First-principles data

compound & symmetry & case & theory & remark & result & experimental value \\
\hline
Si$_2$GeO$_6$ & C222, orthorhombic & - & PBE & doubtful: it includes the strain energy of another functional's geometry & mixing energy relative to SiO$_2$ and GeO$_2$ in the P6222 structure 4.738 meV atom⁻¹ & - \\
AuBr & P42/ncm & sheet, 2 layers & HSE06@PBE & - & calculated band gap 2.51 eV & - \\
InGaMgO$_4$ & R3m, rhombohedral & neutral vacancy on the magnesium sublattice, 28 atoms per supercell, pure elements as reference & PBEsol & - & E$_f$ 9.18 eV & - \\
(110) HfZrC$_2$ surface & P4/mmm, tetragonal & 4.6 Å thick film & PBEsol & - & surface energy σ 1.97 J/m2 & - \\
In$_2$Sb$_2$Se$_3$Te$_3$ & Cm, monoclinic & two-dimensional structure, 1-layer-thick film & LDA & doubtful: it includes the strain energy of another functional's geometry & formation energy from the elements -0.23 eV/atom & - \\
Ba$_4$Zr$_3$TiO$_{12}$ & Im-3m, cubic & - & rigid-ion Morse (force field) & - & mixing energy relative to BaTiO$_3$ and BaZrO$_3$ in the Pm-3m structure 2.802 meV atom⁻¹ & - \\
CsSbP2O8 & P-3 & neutral O vacancy (4-fold site), 36-atom cell & r2SCAN & - & average nearest-neighbor outward relaxation at the defect site -0.117 Å; maximum change in position of a host atom 0.117 Å & - \\
(11-20) In$_2$AlSb$_3$ surface & P3m1, trigonal & 4.5 Å thick film & PBEsol & - & surface energy σ 0.41 J/m2 & - \\
(11-20) SnSiGe$_2$ surface & R3m, rhombohedral & hydrogen-terminated film, 8.2 Å thick & LDA & doubtful: it includes the strain energy of another functional's geometry & γ (relative to bulk and molecular H$_2$) 0.204 J/m2 & - \\
YAuGe & P6$_3$mc, hexagonal & - & PBEsol & - & atomic volume 20.3 A^3/atom & volume = 20.52 Å³/atom (diffraction) \\
lithium bismuthate & R-3, rhombohedral & neutral lithium interstitial, supercell of 40 atoms & r2SCAN & doubtful: a label or description may not fit the structure that was computed & maximum change in position of a host atom 1.865 Å & - \\
gallium(II) sulfide & R-3m, rhombohedral & two-dimensional structure, 1-layer-thick film & rev-vdW-DF2 & - & electron affinity (EA) 4.03 eV & - \\
Pt$_{10}$AuAlP$_2$ & Pmmm, orthorhombic & - & PBE & doubtful & D(E) averaged from about 0.4 eV below to about 0.4 eV above E$_F$ 0.464 states/eV per atom & - \\
titanium monoselenide & Pnma, orthorhombic & neutral vacancy on the titanium sublattice, supercell of 32 atoms & GFN1-xTB (tight binding) & doubtful: it relaxed to a cell whose proportions differ from the given one's by over 8% & D(E) averaged from about 0.4 eV below to about 0.4 eV above E$_F$ 3.074 states/eV per atom & - \\
Sn$_4$Se$_5$S$_3$ & Cm, monoclinic & two-dimensional structure, 3L & HSE06@PBE & doubtful & ionization potential 6.45 eV & - \\
ZrTiSe$_4$ & P2/m, monoclinic & - & MACE-MPA-0 (machine-learned potential) & doubtful: it includes the strain energy of another functional's geometry & formation energy from the elements -1.18 eV/atom & - \\
(11-20) InGaAs$_2$ surface & P3m1, trigonal & 6.2 Å thick film & PBEsol & - & ionization potential 5.27 eV & - \\
MoSSe & C2/m, monoclinic & two-dimensional structure, 2L & rev-vdW-DF2 & - & electron affinity (EA) 4.33 eV & - \\
α-PbO2-type GeO2 & Pbcn & (100) surface, 6.5 Å film & r2SCAN & - & surface energy σ 1.81 J/m2 & - \\
Sc2TaNbO8 & C222 & - & r2SCAN & doubtful & m$_h$* (harmonic average over directions) 1.937 m_0 & - \\
Ba$_2$ZrSnO$_6$ & P4/mmm, tetragonal & - & PBE & - & atomic volume 14.9 A^3/atom & - \\
(010) GaAlN$_2$ surface & Pmc2$_1$, orthorhombic & 10.9 Å thick film & PBEsol & - & electron affinity (EA) 3.62 eV & - \\
Ba$_2$SrCdGe$_4$Si & Cm, monoclinic & - & PET-MAD-S 1.6 (machine-learned potential) & - & atomic volume 26.6 A^3/atom & - \\
CoRhAgCu & P1 & - & MACE-MPA-0 (machine-learned potential) & - & modulus of rigidity (Hill average) 47.42 GPa; VRH-averaged elastic modulus E 127.8 GPa; highest zone-center phonon frequency of the computed cell 233.7 1/cm; mixing energy relative to Co$_2$AgCu and Rh$_2$AgCu in the Cm structure -13.97 meV atom⁻¹; ν$_H$ 0.347; isotropic aggregate V$_P$ 4.526 km s⁻¹ & - \\
(10-10) VMoN$_2$ surface & P-3m1, trigonal & 7.2 Å thick film & PET-OMAD-S (machine-learned potential) & - & surface energy σ 2.11 J/m2 & - \\
MnP-type zirconium monotelluride & - & - & PET-OMat-S (machine-learned potential) & - & atomic volume 24.7 A^3/atom & volume = 24.20 Å³/atom (293 K, diffraction) \\
BaSr$_3$Zr$_2$O$_8$ & Amm2, orthorhombic & - & PBEsol & doubtful: the cell and its end members may not have kept one structure & mixing energy relative to Sr$_2$ZrO$_4$ and Ba$_2$ZrO$_4$ in the I4/mmm structure 6.550 meV atom⁻¹ & - \\
Fe$_3$Sn & P6$_3$/mmc, hexagonal & - & LDA (VWN) & - & net spin moment 1.59 μ_B/atom & saturation moment per atom = 1.7 μB (single crystal, 2 K, SQUID magnetometry) \\
lanthanum hexaboride & Pm-3m, cubic & zirconium on the lanthanum site, 1 of 4 replaced & r2SCAN & - & D(E) averaged from about 0.4 eV below to about 0.4 eV above E$_F$ 0.132 states/eV per atom & - \\
(010) Ge$_3$Si$_2$C surface & Cm, monoclinic & 3.6 Å thick film & PBEsol & - & calculated minimum direct band gap 1.147 eV & - \\
SnGe$_2$Si$_5$ & Amm2, orthorhombic & - & PBEsol & - & bulk modulus 77 GPa & - \\
(110) magnesia surface & Fm-3m, cubic & 10.4 Å thick film & RPBE+D3 & doubtful: it includes the strain energy of another functional's geometry & surface energy σ 2.79 J/m2 & MgO (Fm-3m): mean surface energy = 1.04 J/m² (powder, smoke particles, heat of solution) \\